- Pt1 Rh1 (space group No. 123), (110) in-plane biaxial strain of +1.6%: optB88-vdW volume 15.2 Å^3/atom
- L11 NiCu: PET-OMat-S (machine-learned potential) volume 11.2 Å^3/atom
- CuPt-ordered Ga₂PAs (space group No. 160): PBE volume 22.3 Å^3/atom
- NaAuO2 (space group C2/m): PBE (remark: doubtful) directional harmonic mean hole mass ⟨1/mh*⟩⁻¹ 2.484 m_e
- O4 Si1 Sn1 (space group No. 4), under uniaxial strain of +1.5% in the [001] direction: PBE electron effective mass m* 0.62 m_e
- Ge2 O8 Si1 Sn1 (space group No. 35), +2% biaxial strain in (001), no Poisson relaxation: PBE electron effective mass m* 0.21 m_e
- Li3 O4 V1 (space group No. 31), under uniaxial strain of +1.6% in the [010] direction: PBEsol calculated bandgap energy 3.86 eV [experiment: unstrained Li3 O4 V1 (Pmn21): optical gap 3.87 eV (single crystal, UV-visible transmission edge)]
- Ag1 Br6 Cs2 Y1 (space group No. 139): r2SCAN volume 35.7 Å^3/atom